{"formula": "MoCo3Si5", "sg": "P3m1, #156", "case": "(11-20) surface plane, 3.8-Å-thick slab", "xc": "r²SCAN", "N(E) within ~0.2 eV of EF [states/eV per atom]": 0.553}
{"formula": "MgSiO3 post-perovskite", "sg": "Cmcm", "case": "Ag substituting for Mg, 1 in 12", "xc": "HISS", "calculated width of the largest electronic gap close to EF [eV]": 4.782, "calculated occupied-unoccupied gap [eV]": 2.925, "total spin moment per cell [μ_B]": 1, "largest local magnetic moment (spin contribution) [μ_B]": 0.574, "experimental value": "undoped MgSiO3 (enstatite, Pbca): band gap 8.8 eV (300 K, normal-incidence specular reflectance)"}
{"formula": "Ti4RhCo", "sg": "P4/mmm, #123", "case": "neutral missing rhodium atom, simulation box of 24 atoms", "xc": "optPBE-vdW", "remark": "doubtful: the run may have ended in a false, metastable or unconverged electronic or spin state", "total spin moment per cell [μ_B]": 0.002, "largest local magnetic moment (spin contribution) [μ_B]": 0.001}
{"formula": "Ag2GeS3", "sg": "Cm", "case": "Pb substituting for Ag, 1 in 12", "xc": "r²SCAN", "calculated width of the largest electronic gap close to EF [eV]": 0.598, "calculated occupied-unoccupied gap [eV]": 0.000, "experimental value": "Ag2GeS3 (Cmc21): optical gap 2.04 eV (extrapolated as for an indirect gap, at an unstated temperature, by diffuse reflectance, on a polycrystalline sample)"}